crystal; symmetry; method; calculated E_g [eV]; experiment
AlTaO4; P-42_1m; DFT-HSE06; 4.37; -
NaPd3Tl5; P6/mmm; DFT-r2SCAN; 0.00; -
AuOBr; P2_1/c; r2SCAN+D4; 0.34; -
AcTeBr; P21/c; DFT-HSE06; 2.89; -
B2 TlCl; -; DFT-HSE06; 2.85; band gap 3.2 eV (cubic)
TeI2Br; C2/m; optB86b-vdW; 0.40; -
Ni6Ga2C; Fm-3m; DFT-r2SCAN; 0.00; -
SrSiN2; R-3m; DFT-r2SCAN; 0.62; SrSiN2 (P21/c): band gap 4.2 eV (powder, diffuse reflectance)